DFT results

barium copper sulfide (Ba₂Cu₃S₅) (Cmmm), (001) biaxial strain, ε = +2% | r2SCAN | atomic volume 24.7 Å³ per atom
iron scandium fluoride (FeScF₆) (R3̄) | r²SCANh | atomic volume 14.0 Å³ per atom
aluminum scandium indium nitride (AlScIn₂N₄) (Cmmm) | WC | atomic volume 11.4 Å³ per atom
Sn₃SiGe₄ (Amm2), (100) biaxial strain, ε = +1% | MACE-MPA-0 (machine-learned potential) | atomic volume 27.6 Å³ per atom
calcium silver gold antimonide (Ca₂AgAu₄Sb₃) (P4̄m2) | r²SCAN+SOC | atomic volume 23.6 Å³ per atom
scandium gallium aluminum nitride (ScGaAl₂N₄) (Pm) | PBEsol | atomic volume 11.5 Å³ per atom
Mg2Sc6C (Fm-3m) | HSE06 | atomic volume 21.9 Å³ per atom
AlN (R3m), at 2.5 GPa | PBEsol | atomic volume 10.4 Å³ per atom; vs experiment: AlN (P63mc) at ambient pressure: volume = 10.43 Å³/atom (diffraction)
FeB-type titanium monosilicide, (100) biaxial strain, ε = +0.8% | r2SCAN | atomic volume 14.9 Å³ per atom
potassium peroxide (P6₃/mmc) | LDA | atomic volume 16.2 Å³ per atom; vs experiment: KO (Cmce): volume = 19.10 Å³/atom (diffraction)
intermetallic SrAl (R3̄m) | optB88-vdW | atomic volume 36.1 Å³ per atom
lead mercury tin selenide (Pb₂HgSnSe₄) (P2/m) | r2SCAN | atomic volume 27.4 Å³ per atom
vanadium ditelluride (P6₃mc) | rVV10 | atomic volume 26.9 Å³ per atom; vs experiment: VTe2 (C2/m): volume = 24.47 Å³/atom (diffraction)
intermetallic NbCd₃ (Pm3̄m) | HISS | atomic volume 19.4 Å³ per atom; vs experiment: volume = 18.72 Å³/atom (diffraction)
zinc metagermanate (Amm2), uniaxial strain ∥ [010]: +3% | LDA | atomic volume 13.8 Å³ per atom
ZnCuAgGeTe₄ (I4̄), (001) biaxial strain, ε = -0.75% | HSE06 | atomic volume 28.9 Å³ per atom
intermetallic Mg₂Zn₃Al (R3̄m), (0001) biaxial strain, ε = +1.6% | N12 | atomic volume 17.1 Å³ per atom
scandium rhodium selenide (ScRhSe) (F4̄3m) | PBEsol | atomic volume 18.0 Å³ per atom
chromium phosphide (Cmcm) | PET-OMat-S (machine-learned potential) | atomic volume 11.9 Å³ per atom; vs experiment: CrP (Pnma): volume = 12.47 Å³/atom (diffraction)
intermetallic CaAu₂Al (R3̄m) | WC | atomic volume 21.2 Å³ per atom
TiBiS2 (P-6m2) | r²SCAN-L | atomic volume 22.0 Å³ per atom
intermetallic LaYRh₂ (Pm) | r²SCAN+SOC | atomic volume 22.3 Å³ per atom
SrAl2O4 (C2), +0.75% biaxial strain in the (010) plane | r2SCAN | atomic volume 13.9 Å³ per atom; vs experiment: unstrained SrAl2O4 (P21): volume = 13.71 Å³/atom (diffraction)
calcium tin selenide (CaSnSe₂) (P4/mmm) | PBEsol | atomic volume 25.9 Å³ per atom